We ran DFT-HSE06 on orthorhombic MgP₂ (#33) and found that its calculated smallest direct band-gap energy Eg,dir is 2.32 eV.
We ran DFT-HSE06 on orthorhombic Hg₂AgBS₄ (#31) and found that its calculated smallest direct band-gap energy Eg,dir is 1.70 eV and its calculated band gap with SOC is 1.69 eV.
When monoclinic Ta₈Pb₆O₂₅ (#5) is calculated with DFT-HSE06, the calculated smallest direct band-gap energy Eg,dir is 0.92 eV, the calculated band gap with SOC is 0.86 eV, the mass density is 8.76 g/cm^3 and the energy above the lowest-energy combination of other phases is 13 meV atom⁻¹.
When monoclinic PtMnO₄ (#14) is calculated with DFT-HSE06, the calculated smallest direct band-gap energy Eg,dir is 1.65 eV.
We ran DFT-HSE06 on tetragonal BiOS (#139) and found that its calculated smallest direct band-gap energy Eg,dir is 1.77 eV and its calculated band gap with SOC is 0.95 eV.
When orthorhombic SnHfTe₄ (#36) is calculated with DFT-HSE06, the calculated smallest direct band-gap energy Eg,dir is 0.52 eV and the calculated band gap with SOC is 0.37 eV.
When scheelite-type barium molybdate is calculated with DFT-HSE06, the calculated smallest direct band-gap energy Eg,dir is 5.56 eV. Experiment gives BaMoO4 (I41/a) an optical gap of 4.3 eV (scheelite, powder, solid-state synthesis at 900 C, crystallite size 154 nm, UV-Vis absorption).
We ran DFT-HSE06 on FeVTe2 (P-3m1) and found that its calculated smallest direct band-gap energy Eg,dir is 1.20 eV, its mass density is 6.47 g/cm^3 and its energy above the lowest-energy combination of other phases is 29 meV atom⁻¹.
We ran DFT-HSE06 on orthorhombic GaCa₂SbN₄ (#31) and found that its calculated smallest direct band-gap energy Eg,dir is 2.23 eV, its calculated band gap with SOC is 2.16 eV, its mass density is 4.46 g/cm^3 and its energy above the lowest-energy combination of other phases is 198 meV atom⁻¹.
We ran DFT-HSE06 on orthorhombic AuK₃Ge₄ (#59) and found that its calculated smallest direct band-gap energy Eg,dir is 1.30 eV.
We ran DFT-HSE06 on orthorhombic Lu₂CaO₄ (#62) and found that its calculated smallest direct band-gap energy Eg,dir is 5.35 eV.
We ran DFT-HSE06 on triclinic Ga₂GeO₅ (#2) and found that its calculated smallest direct band-gap energy Eg,dir is 4.70 eV.
When Ga4Se3S (P63mc) is calculated with HSE06+D3, the calculated smallest direct band-gap energy Eg,dir is 1.91 eV, the calculated band gap with SOC is 1.75 eV, the mass density is 4.96 g/cm^3 and the energy above the lowest-energy combination of other phases is 9 meV atom⁻¹.
We ran DFT-HSE06 on tetragonal SnIn₂ZnP₄ (#121) and found that its calculated smallest direct band-gap energy Eg,dir is 1.49 eV, its calculated band gap with SOC is 1.45 eV, its mass density is 4.61 g/cm^3 and its energy above the lowest-energy combination of other phases is 7 meV atom⁻¹.
When rhombohedral Bi₂GeTe₄ (#166) is calculated with HSE06+D3, the calculated smallest direct band-gap energy Eg,dir is 0.77 eV, the calculated band gap with SOC is 0.06 eV, the mass density is 7.82 g/cm^3 and the energy above the lowest-energy combination of other phases is 6 meV atom⁻¹. Experiment gives it a band gap of 0.2 eV, a band gap of 0.19 eV (trigonal) and a density of 7.512 g/cm³ (trigonal, X-ray density).
When trigonal Ge₃Te₂Se (#156) is calculated with DFT-HSE06, the calculated smallest direct band-gap energy Eg,dir is 0.92 eV and the calculated band gap with SOC is 0.58 eV.